Q: What does r²SCAN give for high quartz (SiO₂)?
A: The V/N is 13.7 Å^3/atom.
As measured, SiO2 (P6422) has a volume of 13.23 Å³/atom (diffraction).

Task: estimate the PBE+D3 result for InAlAsN (Pmm2).
Answer: V/N 18.6 Å^3/atom

Task: estimate the GGA-PBEsol result for Au₂Na₄SbAs (Amm2, no. 38) ((100) biaxial strain, ε = +1.5%) (remark: doubtful).
Answer: electron effective mass 0.12 m₀

Task: estimate the PET-OMAD-S (machine-learned potential) result for Nb₂LiNaO₆ (R3, no. 146) ((101̄0) biaxial strain, ε = +0.5%).
Answer: V/N 11.5 Å^3/atom